formula & symmetry & case & method & remark & result & experiment \\
\hline
SrMg3SnN4 & Cm, No. 8 & neutral nitrogen vacancy (site 3 of 4), 27-atom cell & DFT-r2SCAN & - & calculated largest Eg near the Fermi energy 1.142 eV; calculated HOMO-LUMO gap 0.000 eV & - \\
Al8P7As & Amm2 & Hg substituting for Al (site 6 of 6), 1 in 16 & MN15 & - & calculated largest Eg near the Fermi energy 1.323 eV; calculated HOMO-LUMO gap 0.000 eV; largest single-site spin moment (m_max) 0.114 Bohr magnetons & - \\
InGa4Te7 & Pmn21, No. 31 & neutral gallium on the tellurium site (site 4 of 4), 24-atom cell & DFT-HSE06 & - & calculated largest Eg near the Fermi energy 0.549 eV; calculated HOMO-LUMO gap 0.000 eV & - \\
HfTiGe2O8 & P2, No. 3 & substitutional gallium on the germanium site (site 1 of 2), 1 in 8 & DFT-HSE06 & doubtful: the k-mesh, or the interpolation on it, may be too coarse & calculated largest Eg near the Fermi energy 4.243 eV & - \\
rhenium trichloride (ReCl3) & R-3m, No. 166 & substitutional fluorine on the chlorine site (site 3 of 3), 1 in 18 & HISS & doubtful: a missing or small moment may come from starting with too little spin, or none & calculated largest Eg near the Fermi energy 1.577 eV; calculated HOMO-LUMO gap 1.577 eV & - \\
Mg2CdZnTe4 & Cm & P substituting for Te (next to 2 Cd, 1 Mg and 1 Zn), 1 in 16 & optPBE-vdW & - & calculated largest Eg near the Fermi energy 1.418 eV; calculated HOMO-LUMO gap 0.000 eV & - \\
lithium hexatitanate (Li2Ti6O13) & C2/m, No. 12 & substitutional tantalum on the titanium site (site 2 of 3), 1 in 12 & r²SCAN0 & - & calculated largest Eg near the Fermi energy 4.029 eV; calculated HOMO-LUMO gap 1.502 eV; net magnetic moment of the simulation cell (spin only) 1 Bohr magnetons; largest single-site spin moment (m_max) 0.394 Bohr magnetons & undoped Li2Ti6O13 (C2/m): band gap = 3.52 eV (powder) \\
LiAg2NbSe4 & P-42m, No. 111 & neutral selenium on the niobium site, 32-atom cell & DFT-HSE06 & - & calculated largest Eg near the Fermi energy 2.045 eV; calculated HOMO-LUMO gap 0.000 eV & - \\